crystal; symmetry; case; functional; remark; result; expt.
rhombohedral Cd2SbBr; R-3m; -; GGA-PBE; -; energy of formation -0.26 eV/atom; -
orthorhombic AuCuSn2; Pnnm; [010] axis strained uniaxially by +1%; r²SCAN; -; longest distance from Cu to its first shell of neighbours 2.883 Å; -
rhombohedral SnGeP2; R3m; -; r²SCAN+rVV10; -; mean electron mass 0.31 m_e; -
Sr2LaCr2O7; I4mm; -; PBE+U; -; "lattice constant a 3.881 Å; lattice constant c 20.52 Å"; -
δ′-NbN; P63/mmc; +1.6% biaxial strain in the (0001) plane, other dimensions held; GGA-PBEsol; -; theoretical band gap 0.00 eV; unstrained NbN (phase not stated): band gap = 0 eV (a metal, no gap)
glaserite-type K3NaSe2O8; -; [1-100] axis strained by +3%, remaining dimensions unchanged; SCAN; -; theoretical smallest direct gap 4.449 eV; -
β-Si3N4; P63/m; -0.75% equibiaxial strain in (10-10); GGA-PBEsol; -; mean electron mass 0.50 m_e; Si3N4 (amorphous): electron mass = 0.5 m_e (film, approximate value)
monoclinic HfMo2N3; Cm; -; PET-MAD-S 1.6 (machine-learned potential); without LO-TO splitting; top optical phonon 568 cm-1; -
monoclinic GeSi2O6; C2; [100] axis strained uniaxially by +0.8%; rigid-ion Morse (force field); -; "energy relative to the unstrained cell 0.144 meV/atom; uniaxial stress, positive in tension 0.463 GPa"; -
trigonal Hg4S3Se; P3m1; -; PET-MAD-S 1.6 (machine-learned potential); -; lowest optical phonon at the zone centre (negative if imaginary) 18.77 cm⁻¹; -
hexagonal Ba5Bi3; P63/mcm; [1-100] axis strained uniaxially by +2%; GGA-PBEsol; -; mean transverse strain -0.576 %; -
tetragonal AgCoRhF6; P42nm; -; r²SCAN; -; largest spin moment on one atom 2.710 μB; -
rhombohedral LaFeO3; R-3c; -; GGA-PBEsol; doubtful; net moment 0.59 μB/atom; LaFeO3 (orthorhombic perovskite, Pnma): saturation moment per atom = 0.0088 μB (single crystal, in a saturating field, weak ferromagnetic moment of canted antiferromagnet)
rock-salt TiC; Fm-3m; -; AM05; -; bulk modulus 270 GPa; bulk modulus = 242.2 GPa (rock-salt)
tetragonal Ca2ZrTiO6; P4/mmm; -; HSE; -; theoretical band gap 3.99 eV; -
trigonal Mo2SSe3; P-3m1; -; HSE06@PBE; -; theoretical smallest direct gap 1.953 eV; -
PbCdSSe; P3m1; -; GGA-PBEsol; doubtful; hole mass (harmonic mean over directions) 1.100 m_e; -
Zn3SeTe2; Cmc21; +1.5% biaxial strain in the (001) plane; Stillinger-Weber (force field); -; "energy relative to the unstrained cell 4.306 meV/atom; mean in-plane stress, positive in tension 1.710 GPa"; -
monoclinic Sc5In2N7; C2/m; (001)-plane biaxial strain: -2.25%, cell clamped out of plane; PET-OMat-S (machine-learned potential); -; "energy relative to the unstrained cell 18.33 meV/atom; mean in-plane stress, positive in tension -11.47 GPa"; -
YLuAl2O6; R3; -; GGA-PBE; -; energy of formation -3.27 eV/atom; -
TiVO3; R-3; +2% biaxial strain in the (0001) plane; SevenNet-0 (machine-learned potential); not the ground state; volume 11.1 Å³/atom; -
wurtzite ZnTe; P63mc; (0001)-plane biaxial strain: +1%, cell clamped out of plane; HSE06@PBE; -; theoretical band gap 1.84 eV; ZnTe (P63mc): band gap = 2.3 eV (nanostructure, micro-photoluminescence of single nanowires at room temperature)
cubic YAg3C; Pm-3m; keeping the ScAg3C lattice; DFT-LDA; -; "mean distance to the nearest neighbour 2.305 Å; mean distance from the Y site to its 12 nearest neighbours 3.010 Å"; -
orthorhombic MnFeCoNi9; Amm2; -; DFT-LDA; -; net moment 1.10 μB/atom; -
orthorhombic WMoSe4; Pmma; -0.5% equibiaxial strain in (001); PBE+D3(BJ); -; volume 19.6 Å³/atom; -
monoclinic WMo3S4Te4; Pm; +0.5% equibiaxial strain in (001); r²SCAN+D3(BJ); -; "longest distance from W to its first shell of neighbours 2.835 Å; strain normal to the (001) plane -0.545 %"; -
monoclinic HfMoZrWO8; P2; -; DFT-LDA; doubtful: it includes the strain energy of another functional's geometry; energy of formation -2.83 eV/atom; -
rhombohedral NaAu4Sb2; R-3m; -; GGA-PBE; -; volume 23.4 Å³/atom; -
monoclinic Sn2Ge3SiN8; Cm; [001] axis strained uniaxially by +1.2%; PW91; -; hole mass (harmonic mean over directions) 0.851 m_e; -
BAs; P63/mmc; -1% biaxial strain in the (0001) plane; DFT-LDA; without LO-TO splitting; top optical phonon 881 cm-1; unstrained BAs (zinc blende, F-43m): highest zone-centre phonon = 697.7 cm⁻¹ (single crystal, Raman spectroscopy)
monoclinic AlIn2Ga3N6; Cm; [100] axis strained uniaxially by +0.5%; WC; -; theoretical band gap 0.95 eV; -
trigonal SiGe; P3m1; -; r²SCAN; -; energy of formation 0.03 eV/atom; -